Measurements on AlGaO3 (alloy, R-3c) find a band gap of 6.45 eV (film, XPS energy-loss onset). At the GW (G0W0@PBE) level, AlGaO₃ in R3c, no. 161 shows a computed band gap of 6.2 eV. At the PET-MAD-S 1.6 (machine-learned potential) level, Zn₂Ca₃SrP₄ in Amm2, no. 38 (remark: without LO-TO splitting) shows a highest zone-center phonon of 428 cm⁻¹.